Calculated properties

CsCl-type caesium bromide by PBEsol => calculated smallest direct gap 4.463 eV [measured: band gap 7.3 eV]
CsCl-type rubidium iodide by SCAN => calculated smallest direct gap 4.359 eV [measured: RbI (Fm-3m): band gap 6.37 eV]
trigonal AlInPSb (P3m1, No. 156), in the unit cell of GaAlPSb by LAK (remark: doubtful: the gap is so narrow that the bands may be crossed or inverted) => calculated smallest direct gap 0.244 eV
tetragonal B₂AsSb (P4̄m2, No. 115) by HSE06@PBE => calculated smallest direct gap 1.441 eV
rhombohedral ordered Al₀.₅Ga₀.₅N (R3̄m, No. 166) by HSE06 => calculated smallest direct gap 4.258 eV
wurtzite BP (P63mc) by GFN1-xTB (tight binding) => calculated smallest direct gap 2.622 eV [measured: BP (F-43m): smallest direct gap 4.25 eV (film, photo- and electroreflectance)]
tetragonal ordered InP₀.₇₅Sb₀.₂₅ (I4̄2m, No. 121) by revTPSS => calculated smallest direct gap 0.354 eV
delafossite copper(I) aluminate (R3̄m, No. 166), under biaxial strain of -3% in the (0001) plane, other dimensions fixed by PBEsol => calculated smallest direct gap 2.473 eV
tetragonal ordered In₀.₇₅Ga₀.₂₅N (P4̄m2, No. 115) by HSEsol => calculated smallest direct gap 0.858 eV
tetragonal SnSi₅ (I4̄m2, No. 119), biaxially strained by +1.5% in the (001) plane by GW (G₀W₀@PBE) => calculated smallest direct gap 0.753 eV
rhombohedral AlBP₂ (R3m, No. 160), uniaxial strain ε = +2% along [112̄0] by HSE06 => calculated smallest direct gap 2.142 eV
wurtzite AlN (P63mc), -1.2% uniaxial strain along [1-100] by PBEsol0 => calculated smallest direct gap 6.307 eV [measured: unstrained AlN (wurtzite, P63mc): band gap 6.28 eV (300 K)]